Calculated properties

WC gives MnTe (#36) a net spin moment of 0.00 μ_B/atom.
MEAM (force field) gives Mn₂FeCo (#123) (remark: without LO-TO splitting) a highest optical phonon frequency at Γ of 244 cm-1.
LDA predicts that a two-dimensional crystal of SnPbSSe (under an in-plane biaxial strain of +1.5%) has an electron effective mass m* of 0.13 m_0.
PBE predicts that K₂Na₃Ag₃Se₄ (#8) ((001)-plane biaxial strain: +2%, cell clamped out of plane) has a mean distance to the closest neighbouring atom of 2.798 angstrom, a shortest center-to-vertex distance in the Se coordination polyhedron of 2.486 angstrom and a longest Se bond length in the first coordination shell of 2.863 angstrom.
LDA gives PbZrNAs (#156) (under 4 GPa) a DOS within ~0.2 eV of E_F of 0.400 states/eV per atom and a mean magnitude of the group velocity on the Fermi surface of 7.183 10⁵ m/s.
When InSe (phase not stated) is measured, the formation enthalpy is -118 kJ/mol (298.15 K). PBEsol gives InSe (#194) an E_f of -0.41 eV/atom.
In experiments on WO3 (P4/nmm), the volume is 13.83 Å³/atom (diffraction). PBE predicts that tetragonal WO₃ (#129) has a volume per atom of 14.3 Å^3/atom.
As measured, Ga0.5In0.5As (alloy, F-43m) has a band gap of 0.72 eV (polycrystal, 300 K, direct, n = 5e16 to 2.5e18 cm-3, photoconductivity). LAK predicts that CuAu-I ordered InGaAs₂ has a calculated minimum direct band gap of 0.468 eV.